{"compound": "Ni5Au3", "space_group": "Cmmm, #65", "method": "LDA", "net spin moment [μB per atom]": 0.2}
{"compound": "UPt2Sn", "space_group": "P6_3/mmc, #194", "method": "BEEF-vdW", "net spin moment [μB per atom]": 0.6}
{"compound": "MoO2", "space_group": "Pa-3", "system": "+3.6% shear strain between [001] and [110]", "method": "PBEsol", "net spin moment [μB per atom]": 0.6}
{"compound": "MnCoFe2Ni2", "space_group": "P2/m, #10", "system": "on the lattice of MnCoPt2Ni2", "method": "BLYP", "net spin moment [μB per atom]": 1.9}
{"compound": "MnFePtCo", "space_group": "Imm2", "system": "-3.6% uniaxial strain along [100]", "method": "HSE06", "remark": "doubtful: it relaxed to a cell whose proportions differ from the given one's by over 8%", "net spin moment [μB per atom]": 0.0}
{"compound": "TlMnOSe", "space_group": "P4/nmm, #129", "method": "PBEsol+U+SOC", "net spin moment [μB per atom]": 1.0}
{"compound": "MnRe2O8 (manganese(II) perrhenate)", "space_group": "P-3m1, #164", "system": "+1% biaxial strain in the (0001) plane", "method": "PBEsol", "remark": "not the ground state", "net spin moment [μB per atom]": 0.5}
{"compound": "HfVW2O10", "space_group": "Cm, #8", "method": "TM", "net spin moment [μB per atom]": 0.0}
{"compound": "Rh5Co", "space_group": "P4/mmm", "system": "-3% uniaxial strain along [001], other dimensions held", "method": "r2SCAN", "net spin moment [μB per atom]": 0.0}
{"compound": "SrNi3O4", "space_group": "Cmmm", "system": "on the lattice of SrCu3O4", "method": "r2SCAN", "net spin moment [μB per atom]": 0.2}
{"compound": "CoPt3", "space_group": "P4/nmm, #129", "method": "r2SCAN", "net spin moment [μB per atom]": 0.7, "experimental value": "Co0.25Pt0.75 (Pm-3m): saturation moment per atom 0.7 μB"}
{"compound": "Co2Ni3Pt3Al4", "space_group": "Pm, #6", "system": "at 10 GPa", "method": "r2SCAN", "net spin moment [μB per atom]": 0.3}
{"compound": "Rb2LiNiF6", "space_group": "Fm-3m", "system": "spins alternating (111) planes", "method": "PBEsol", "net spin moment [μB per atom]": 0.0}
{"compound": "AlB2-type manganese diboride", "system": "+2.25% shear strain between [1-100] and [0001]", "method": "HSE06", "net spin moment [μB per atom]": 0.0, "experimental value": "unstrained MnB2 (AlB2 type, P6/mmm): saturation moment per atom 0.0633 μB"}
{"compound": "Mg5CrNi2O8", "space_group": "P4/mmm, #123", "method": "HSE06", "net spin moment [μB per atom]": 0.5}
{"compound": "TiCoNi2Ge2", "space_group": "P4mm, #99", "method": "WC", "net spin moment [μB per atom]": 0.3}
{"compound": "CrIrCoSn", "space_group": "F-43m, #216", "method": "SOGGA", "net spin moment [μB per atom]": 1.0}
{"compound": "CrNi6Sn", "space_group": "P4/mmm, #123", "system": "+1% uniaxial strain along [001]", "method": "r2SCAN", "net spin moment [μB per atom]": 0.3}
{"compound": "IrNi4", "space_group": "Immm, #71", "method": "r2SCAN", "net spin moment [μB per atom]": 0.7}
{"compound": "V5Ge3", "space_group": "P63/mcm", "system": "-1% uniaxial strain along [1-100]", "method": "PBEsol", "net spin moment [μB per atom]": 0.1}
{"compound": "AlB2-type chromium diboride", "space_group": "P6/mmm, #191", "system": "+2% biaxial strain in the (0001) plane, other dimensions held", "method": "AM05", "net spin moment [μB per atom]": 0.1}
{"compound": "UFe2Si2", "space_group": "I4/mmm", "system": "+2.25% biaxial strain in the (001) plane", "method": "r2SCAN", "remark": "doubtful", "net spin moment [μB per atom]": 0.4}
{"compound": "TiAg2Al", "space_group": "P4/mmm", "method": "r²SCAN+SOC", "net spin moment [μB per atom]": 0.3}
{"compound": "Mn2IrCo2CuAl2", "space_group": "P-4m2", "system": "P-4m2 order with 100% unlike pairs", "method": "PBEsol", "net spin moment [μB per atom]": 1.0}
{"compound": "Ti3Ag3Au", "space_group": "Cmmm", "method": "PBEsol", "net spin moment [μB per atom]": 0.1}
{"compound": "VSeS", "space_group": "R-3m, #166", "system": "on the lattice of TaSeS", "method": "r²SCAN+D3(BJ)", "net spin moment [μB per atom]": 0.3}
{"compound": "KFeSe2", "space_group": "C2/c, #15", "system": "-0.75% biaxial strain in the (001) plane", "method": "PBEsol", "net spin moment [μB per atom]": 0.0}
{"compound": "Mn3NbCd8", "space_group": "P3m1, #156", "system": "at 10 GPa", "method": "r2SCAN", "net spin moment [μB per atom]": 0.8}
{"compound": "LuFeNO", "space_group": "P4/mmm", "system": "spins up-down-up-down", "method": "AM05", "net spin moment [μB per atom]": 0.0}
{"compound": "Au5CoNi2", "space_group": "I4/mmm, #139", "method": "SOGGA", "net spin moment [μB per atom]": 0.3}
{"compound": "KNaLiNiO2", "space_group": "I-4m2, #119", "method": "PBEsol", "net spin moment [μB per atom]": 0.2}
{"compound": "CuCdZn2O4", "space_group": "P3m1, #156", "method": "PBEsol+D3(BJ)", "net spin moment [μB per atom]": 0.0}